Simulation summary

Within HSE06+D3, RnF₃ (No. 14) is found to have a density of 5.688 g cm⁻³, an avg. NN distance rNN of 2.036 Å, an a-axis lattice constant of 6.814 Å, a cell length b of 7.453 Å, a c-axis lattice parameter of 6.426 Å and a lattice parameter β (conventional cell) of 93.10 degrees.
ZrMo₂O₈ (No. 12) (-0.8% uniaxial strain along [001]) was studied in TASK, where its average electron effective mass equals 1.04 m₀.
In3Al4P4As3 (R3m) (at 3 GPa) was studied in GGA-PBEsol, where its average electron effective mass equals 0.35 m₀.
Within r²SCAN, Co₂RuAl₄ (No. 160) is found to have a formation energy per atom of -0.12 eV per atom.
Within HSEsol, Hf₂S₂TeSe (No. 26) is found to have a theoretical VBM–CBM gap of 0.26 eV.
Fe6PtPdNi2 (P4mm) (-3% biaxial strain in the (001) plane) was studied in HISS (remark: doubtful: the run may have ended in a false, metastable or unconverged electronic or spin state), where its D(E) averaged from about 0.2 eV below to about 0.2 eV above EF equals 0.354 states/eV per atom and its spin polarisation near the Fermi level equals -43.37 %.
Within HSE03, C₄H₉PO₄S (No. 7) is found to have a theoretical VBM–CBM gap of 5.06 eV.
Within GGA-PBEsol, Zr₄Hf₅Ti₃V₄ (No. 107) is found to have a formation energy per atom of 0.11 eV per atom.
FePt₂ (No. 141) was studied in GGA-PBEsol (remark: not the ground state), where its D(E) averaged from about 0.4 eV below to about 0.4 eV above EF equals 1.060 states/eV per atom and its max. atomic spin moment ms equals 3.036 μ_B.
Pt₃SeS₃Te₂ (No. 156) (P3m1 order with 17% unlike pairs) was studied in rev-vdW-DF2, where its atomic volume equals 20.4 Å³/atom.
Ru₂Ni₃ (No. 71) was studied in BEEF-vdW (remark: doubtful: it includes the strain energy of another functional's geometry), where its formation energy per atom equals 0.14 eV per atom.
Within r²SCAN, Pd₂AgCu₃ (No. 123) is found to have a D(E) averaged from about 0.4 eV below to about 0.4 eV above EF of 0.286 states/eV per atom.
Within AM05, Ti2Ni4CdGa (P4/mmm) (on the lattice of Ti2Ni4InGa) is found to have a D(E) averaged from about 0.2 eV below to about 0.2 eV above EF of 1.144 states/eV per atom.
Rh₅Pt (No. 189) was studied in HSE, where its theoretical VBM–CBM gap equals 0.00 eV.
Within PET-OMat-S (machine-learned potential), Ti₅Au (No. 123) (remark: without LO-TO splitting) is found to have a highest-frequency Γ mode without LO–TO splitting of 268 cm-1.
N-Nb₂O₅ (+1.5% biaxial strain in the (100) plane) was studied in r2SCAN+rVV10, where its theoretical VBM–CBM gap equals 1.93 eV. Measurements on unstrained Nb2O5 (phase not stated) find a band gap of 3.4 eV (approximate).
Within r²SCAN, Fe₅Pt₄Ni (No. 123) is found to have a lowest zone-centre optic mode frequency (negative when imaginary) of 41.97 cm-1.
Within r²SCAN, SnSi₄Ge₄C (No. 8) (+2.25% biaxial strain in the (100) plane) is found to have an atomic volume of 20.7 Å³/atom.
Nb2WMo (Fm-3m) was studied in BLYP, where its D(E) averaged from about 0.2 eV below to about 0.2 eV above EF equals 0.627 states/eV per atom and its Fermi-surface average of vF equals 7.794 10⁵ m/s.
Within GGA-PBEsol, C₉H₇N₅ (No. 2) (at 3 GPa) is found to have a theoretical VBM–CBM gap of 3.49 eV.
Within HISS, Ba₂Li₆In (No. 164) (-1.5% uniaxial strain along [0001]) is found to have a theoretical VBM–CBM gap of 0.00 eV.
Within PET-OMat-S (machine-learned potential), TiAg (No. 221) is found to have an atomic volume of 17.7 Å³/atom. Experiment gives TiAg (P4/mmm) a volume of 17.17 Å³/atom (diffraction).
Within r²SCAN, CrGaAl₂ (No. 139) is found to have a D(E) averaged from about 0.4 eV below to about 0.4 eV above EF of 0.280 states/eV per atom and a max. atomic spin moment ms of 2.630 μ_B.
CaV₇O₁₂ (No. 204) was studied in r²SCAN (remark: doubtful: it includes the strain energy of another functional's geometry), where its formation energy per atom equals -2.66 eV per atom.